Simulation summary

| formula | space group | system | method | remark | result | experiment |
|---|---|---|---|---|---|---|
| chalcopyrite AgGaTe2 | - | - | r2SCAN+rVV10 | - | density 5.95 g/cm³; energy above competing phases -27 meV/atom; cohesive energy 3.09 eV/atom | density = 6.05 g/cm³ (chalcopyrite, X-ray), cohesive energy = 2.81 eV per atom (heat of atomization) |
| orthorhombic AlCdNO | Pmc2_1, No. 26 | - | Boltzmann equation in r2SCAN | - | share of the lattice thermal conductivity that is tunnelling between modes at 300 K by the Boltzmann equation in r2SCAN 0.59 %; mean width of the phonons, as a share of their frequency, at 300 K by the Boltzmann equation in r2SCAN 1.01 % | - |
| Ba2Ag2Te3 | C2/m | - | Boltzmann equation in r2SCAN | - | mean width of the phonons, as a share of their frequency, in r2SCAN at 300 K 9.8 % | - |
| trigonal O2SeY2 | P-3m1, No. 164 | temperature: 300 | hybrid DFT (HSE06) | - | lattice thermal conductivity along c at 300 K by the Boltzmann equation in HSE06 12.86 W/(m K) | - |
| tetragonal Ga4GeSb2Se | I-4, No. 82 | - | r2SCAN+rVV10 | - | density 5.41 g/cm³; energy above competing phases 17 meV/atom; cohesive energy 3.32 eV/atom | - |
| (112)-oriented tetragonal BaMg4Si3 surface | P4/mmm, No. 123 | - | DFT (r2SCAN) | - | work function 3.6 eV | - |
| Ba2PrSbO6 | R-3 | - | r2SCANh | without LO-TO splitting | highest zone-center phonon 753 cm-1 | - |
| tetragonal Al2SiZr | I-4m2, No. 119 | - | DFT (r2SCAN) | - | phonon-limited resistivity at 300 K along the best direction in r2SCAN, with any correction for spin-orbit coupling 27.58 μΩ cm | - |
| tetragonal Ga4Na | I4/mmm, No. 139 | - | DFT (r2SCAN) | - | volume 20 Å³/atom | volume = 20.17 Å³/atom (diffraction) |
| orthorhombic AlZn2Zr2 | Cmmm, No. 65 | - | DFT (r2SCAN) | - | calculated band gap 0.0 eV | - |
| monoclinic HgMg2Se3 | Cc, No. 9 | - | perturbation theory (r2SCAN) | - | electronic permittivity, as AMSET was given it 5.6 | - |
| orthorhombic O2SrZn | Pnma, No. 62 | - | r2SCAN+rVV10 | - | bulk modulus 106 GPa | - |
| perovskite CaO3Ti | Pnma, No. 62 | - | r2SCAN+rVV10 | - | bulk modulus 195 GPa | bulk modulus = 170.9 GPa (orthorhombic perovskite, single crystal, single-crystal XRD equation of state) |
| IrGeAs | Pmn21 | (110) surface | DFT (r2SCAN) | - | work function 4.9 eV | - |
| Sc3RuB7 | Cmcm | - | DFT (r2SCAN) | - | density 4.63 g/cm³; energy above competing phases 23 meV/atom; cohesive energy 6.43 eV/atom; states at Fermi level 0.28 per eV per atom | - |
| NiHfBr6 | R3 | - | r2SCAN+U | the magnetic order is undecided | largest atomic moment 1.64 μB; magnetisation 0.10 T; lead of parallel spins over the best other order 0.0 meV per magnetic atom | - |